When C4CdK2N4 (space group Fd-3m, No. 227) is calculated with HSE06, the calculated least direct gap is 7.79 eV.

When In2Li2S6Si (space group Cc, No. 9) is calculated with HSE06+D3, the calculated least direct gap is 3.27 eV. In experiments on it, the band gap is 3.61 eV.

We ran CAM-B3LYP on OSTh (space group P4/nmm, No. 129) (on the r2SCAN structure) and found that its calculated least direct gap is 4.96 eV. When it is measured, the band gap is 2.22 eV (single crystal, single-crystal optical absorption).

When trirutile-type NiO6Ta2 (on the r2SCAN+U structure) is calculated with LC-ωPBE, the calculated least direct gap is 9.95 eV.

We ran optB86b-vdW on zircon-type BiO4V and found that its calculated least direct gap is 2.59 eV.

When B3CsO5 (space group P2_12_12_1, No. 19) (on the r2SCAN structure) is calculated with DD-RSH-CAM with spin-orbit coupling, the calculated least direct gap is 10.08 eV. In experiments on it, the optical gap is 7.42 eV (absorption edge).

When chalcopyrite GaLiTe2 (on the r2SCAN+rVV10 structure) is calculated with G₀W₀@r2SCAN, plus r2SCAN's shift by spin-orbit coupling, the calculated least direct gap is 2.81 eV. As measured, GaLiTe2 (I-42d) has a band gap of 2.41 eV (chalcopyrite, single crystal, 298 K).

When Ga2GeS6Sn (space group Fdd2, No. 43) (on the r2SCAN+rVV10 structure) is calculated with CAM-B3LYP, the calculated least direct gap is 4.93 eV.

When Li3BO3 (space group P21/c) is calculated with HSE06+D3, the calculated least direct gap is 7.61 eV.

We ran r2SCAN0 on BaTm2ZnO5 (space group Pnma) (remark: 4f levels left out) and found that its calculated least direct gap is 5.86 eV.

We ran LAK on NaCl-type IK and found that its calculated least direct gap is 4.52 eV. In experiments on it, the band gap is 6.32 eV (from Wannier series limit, n=1 and 2 lines, optical exciton series).

When rock-salt PbSe (space group Fm-3m) is calculated with r2SCAN, the calculated least direct gap is 0.66 eV. Measurements on it find a smallest direct gap of 0.29 eV (rocksalt, 300 K, direct).

When spinel HgIn2S4 (on the r2SCAN structure) is calculated with r2SCANh, the calculated least direct gap is 1.74 eV. As measured, it has a smallest direct gap of 1.75 eV (optical reflection).

We ran G₀W₀@HSE06 on Rb3Sb2Br9 (space group P-3m1) (on the r2SCAN+rVV10 structure) and found that its calculated least direct gap is 3.31 eV. In the lab, it shows an optical gap of 2.48 eV.

When orthorhombic PdSe2 (on the r2SCAN structure) is calculated with DD-RSH-CAM with spin-orbit coupling, the calculated least direct gap is 1.59 eV.

When chalcopyrite As2CdGe is calculated with r2SCAN0, the calculated least direct gap is 1.36 eV. As measured, it has a band gap of 0.53 eV.

We ran PBE on wolframite InTaO4 (space group P2/c) and found that its calculated least direct gap is 3.72 eV.

We ran optB86b-vdW on monoclinic LaO4V and found that its calculated least direct gap is 3.58 eV.

When Ba2CoWO6 (space group Fm-3m) is calculated with r2SCAN0, the calculated least direct gap is 4.70 eV.

We ran RPBE on B3Ba5FO9 (space group Pnma, No. 62) and found that its calculated least direct gap is 4.05 eV. As measured, it has an optical gap of 5.42 eV (orthorhombic, Sr5(BO3)3F type, single crystal, 80 K, optical absorption).

When CuNb2Se12Tl3 (space group P2_1/c, No. 14) (on the r2SCAN+rVV10 structure) is calculated with TASK, the calculated least direct gap is 1.53 eV.

We ran r2SCAN, corrected for spin-orbit coupling on vacancy-ordered double perovskite Br6Rb2Sn and found that its calculated least direct gap is 1.60 eV.

When Ba2InSe5Y (space group Cmc2_1, No. 36) (on the r2SCAN+rVV10 structure) is calculated with CAM-B3LYP, the calculated least direct gap is 4.56 eV. Experimentally, it has a band gap of 2.31 eV (powder, diffuse reflectance).

We ran r2SCAN+D3 on CrS (space group C2/c) (remark: D3 may have made this false) and found that its calculated least direct gap is 0.11 eV.

We ran r2SCAN0 on As2Mn2Sr (space group P-3m1, No. 164) and found that its calculated least direct gap is 2.73 eV.

We ran PBE on FeO4S (space group Pnma, No. 62) and found that its calculated least direct gap is 0.32 eV.

When Ca4Al6WO16 (space group I-43m) is calculated with rVV10, the calculated least direct gap is 3.61 eV.

We ran B3LYP on C6Cr23 (space group Fm-3m, No. 225) and found that its calculated least direct gap is 0.18 eV.

We ran G₀W₀@r2SCAN, plus r2SCAN's shift by spin-orbit coupling on AsISe (space group P2_1/c, No. 14) (on the r2SCAN+rVV10 structure) and found that its calculated least direct gap is 2.24 eV.

We ran PBE0 on tetragonal Br5CsPb2 (space group I4/mcm, No. 140) and found that its calculated least direct gap is 4.90 eV.

We ran evGW0 on NaCl-type HLi (on the r2SCAN structure) and found that its calculated least direct gap is 5.76 eV.

We ran G₀W₀@r2SCAN on AsCs3Nb2Se11 (space group Cc, No. 9) (on the r2SCAN+rVV10 structure) and found that its calculated least direct gap is 2.50 eV.